Measurements on Mg0.2Zn0.8O (P63mc) find an electron affinity of 3.7 eV (film, UPS and UV-vis Tauc gap). We ran r²SCAN+D3(BJ) on a (010)-oriented ordered Mg0.2Zn0.8O surface (Immm, No. 71) (8.5-Å-thick slab) and found that its electron affinity (EA) is 3.29 eV.
We ran PBEsol on a (11-20) film of SrGeF (about 8 Å thick (on the ordered crystal's own axes), with Si for the outermost Ge) and found that its electron affinity (EA) is 2.93 eV.
When the (11-20) surface of CaHgI2 (R-3m) (11.0 Å film) is calculated with HSEsol, the electron affinity (EA) is 2.22 eV.
We ran r²SCAN on a (010)-oriented Al1 Nb1 O4 surface (P2_12_12, No. 18) (7.4-Å-thick slab) and found that its electron affinity (EA) is 3.97 eV.
When a (110)-cut slab of Cs1 S3 Sn1 (t ≈ 7 Å, outermost S atoms replaced with Se) is calculated with HISS, the electron affinity (EA) is 2.73 eV.
We ran r²SCAN on a (010)-oriented As1 B3 P1 Sb1 surface (Cm, No. 8) (6.8-Å-thick slab) and found that its electron affinity (EA) is 4.75 eV.
When a (001)-oriented Br1 Li1 O2 Po1 surface (P2_1/m, No. 11) (21.5-Å-thick slab) is calculated with PBEsol, the electron affinity (EA) is 4.05 eV.
We ran r²SCAN on a (010)-oriented K2 S4 Sr1 Zn2 surface (C2/m, No. 12) (6.0-Å-thick slab) and found that its electron affinity (EA) is 0.68 eV.
When a (100)-oriented Cl6 Hg1 Pd1 Tl2 surface (C2/m, No. 12) (10.3-Å-thick slab) is calculated with r²SCAN, the electron affinity (EA) is 4.51 eV.
In experiments on Mn1 O2 (β, P42/mnm), the electron affinity is 5.29 eV (pyrolytic, high vacuum after heat treatment). We ran HSE06 on a (110)-oriented Mn1 O2 surface (I4/m, No. 87) (13.7-Å-thick slab) (remark: not the ground state) and found that its electron affinity (EA) is 6.87 eV.
When a sheet of TeAsCl is calculated with PBEsol (remark: doubtful), the electron affinity (EA) is 3.66 eV.
We ran vdW-DF-cx on the (110) surface of TlInF3 (C2/m) (4.2 Å film) and found that its electron affinity (EA) is 3.19 eV.
We ran r²SCAN on a (001)-oriented Na4 Se4 Sn1 surface (P-42_1c, No. 114) (10.9-Å-thick slab) and found that its electron affinity (EA) is 3.76 eV.
We ran HSE06 on a (010)-oriented ordered In0.5Al0.5Se surface (P-1, No. 2) (10.1-Å-thick slab) and found that its electron affinity (EA) is 3.77 eV.
We ran PBEsol on a neutral O vacancy in a sheet of As1 Cu1 O2 (32-site supercell) (remark: doubtful) and found that its electron affinity (EA) is 2.81 eV.
When a sheet of VPO5 is calculated with HSE06, the electron affinity (EA) is 5.46 eV.
We ran HSE06 on a free-standing 2D crystal of Cl2 Co1 O8 and found that its electron affinity (EA) is 4.43 eV.
When a (11-20)-oriented Ba1 O6 Pt1 Te1 surface (P312, No. 149) (7.9-Å-thick slab) is calculated with r²SCAN+rVV10 (remark: doubtful: the cells may differ in a second way, such as a distortion that only some of them made, so their differences needn't come from the stated change), the electron affinity (EA) is 4.96 eV.
We ran PBEsol on a (010)-oriented Ba1 Cl4 Pd1 surface (Pbcn, No. 60) (18.6-Å-thick slab) and found that its electron affinity (EA) is 4.22 eV.
We ran HLE17 on a (110)-oriented Cu2 Se1 Si1 Te2 surface (Cmc2_1, No. 36) (12.1-Å-thick slab) and found that its electron affinity (EA) is 5.83 eV.
When a sheet of TeS2 (C2) (1 layer) is calculated with HSE06+D3, the electron affinity (EA) is 3.55 eV.
We ran r²SCAN+rVV10 on the (100) surface of Ag2GaBO4 (I-4) (4.8 Å film) and found that its electron affinity (EA) is 3.81 eV.
When the (10-10) surface of IrAlF6 (R-3) (4.3 Å film) is calculated with vdW-DF2, the electron affinity (EA) is 6.71 eV.
When a neutral Te-on-W antisite (12-fold site) in a sheet of WSTe (36-atom cell) is calculated with r²SCAN-L, the electron affinity (EA) is 4.48 eV.